When Co5GeSi4 (space group P4/m) is calculated with PBEsol, the average volume per atom is 10.8 A^3/atom.
When Ti3InAl4N8 (space group P3m1) is calculated with PET-OMat-S (machine-learned potential), the average volume per atom is 11.9 A^3/atom.
We ran PBEsol on Fe4Cu2AlGa5 (space group I4/mmm) and found that its average volume per atom is 12.2 A^3/atom.
When ScZr2Bi (space group Cmcm) is calculated with PBEsol, the average volume per atom is 23.5 A^3/atom.
When Ta8CuAuAlGa (space group P422) is calculated with PET-MAD-S 1.6 (machine-learned potential), the average volume per atom is 16.9 A^3/atom.
We ran CHGNet 0.3.0 (machine-learned potential) on AuCu3-type YSn3 and found that its average volume per atom is 26.2 A^3/atom.
When Ba3IrC3N3 (space group P63/m) is calculated with PET-MAD-S 1.6 (machine-learned potential), the average volume per atom is 21.5 A^3/atom.
Experimentally, Na3BiO4 (P2/c) has a volume of 13.08 Å³/atom (diffraction). We ran PBEsol on Na3BiO4 (space group I4/mmm) (remark: doubtful: it relaxed to a cell whose proportions differ from the given one's by over 8%) and found that its average volume per atom is 13.0 A^3/atom.
When Hf8Si (space group I4/mmm) is calculated with PET-OMat-S (machine-learned potential), the average volume per atom is 21.1 A^3/atom.
We ran r²SCAN on Mg2Cd2Te3S (space group Cm) and found that its average volume per atom is 31.5 A^3/atom.
We ran vdW-DF3-opt2 on SrCaNH (space group Imma) and found that its average volume per atom is 17.5 A^3/atom.
When NiPd7Cu2 (space group Amm2) is calculated with r²SCAN (remark: doubtful), the average volume per atom is 13.9 A^3/atom.